Calculated properties

- FePt2Ni9 (Cmmm), +3% biaxial strain in the (001) plane: SevenNet-0 (machine-learned potential) mean atomic volume 12 Å^3/atom
- monoclinic ordered Cs0.8K0.2F (C2/m): DFT (PBEsol) lowest optical phonon frequency at Γ (imaginary shown as negative) 45.31 cm-1
- monoclinic PtPb3Se2Te2 (Pm): DFT (PBEsol) calculated band gap 0.0 eV
- orthorhombic Ir2PtCuAl8 (C222), -1.2% [001] uniaxial strain: DFT (PBEsol) (remark: doubtful: the average over energy may be far from the value at the Fermi level itself, and can even change the other way) average DOS within approximately ±0.4 eV of the Fermi level 0.425 states/eV per atom
- trigonal ordered HgS0.5Se0.5 (P3m1): DFT-LDA ΔE_f -0.2 eV per atom
- PbZr3C2Ge2 (Cmm2): TPSS calculated band gap 0.0 eV
- NaCl-type scandium monoantimonide: DFT-LDA average DOS within approximately ±0.2 eV of the Fermi level 0.184 states/eV per atom, average Fermi velocity 6.956 10⁵ m/s, modulus of rigidity (Hill average) 40.69 GPa, E_Hill 104.1 GPa, c11 186.3 GPa, c12 24.36 GPa
- AgInS2 (Ama2): PET-OMAD-S (machine-learned potential) energy relative to the I-42d ordering 44.11 meV atom⁻¹
- glaserite-type K1.5Na0.5SeO4 (P-3m1), +1.5% [1-100] uniaxial strain: DFT-LDA (remark: doubtful) reciprocal of the direction-averaged inverse hole effective mass 4.039 m0
- hexagonal moly disilicide (P6/mmm): DFT (PBEsol) mean atomic volume 14 Å^3/atom; vs experiment: MoSi2 (I4/mmm): volume = 13.42 Å³/atom (diffraction)
- rhombohedral ordered NaTa0.5Nb0.5O3 (R3): DFT (PBEsol) static dielectric constant κ 88
- cristobalite-like germanium(IV) selenide (I-42d), -2.4% [100] uniaxial strain: HSE06 hybrid DFT calculated band gap 2.1 eV; vs experiment: unstrained GeSe2 (amorphous): optical gap = 2.2 eV (optical absorption)